C22H12MnO8 (P-1): theory against experiment

Volume: calculated: r2SCAN+rVV10 9.58 Å³/atom | expt.: 10.54 Å³/atom (298 K, diffraction)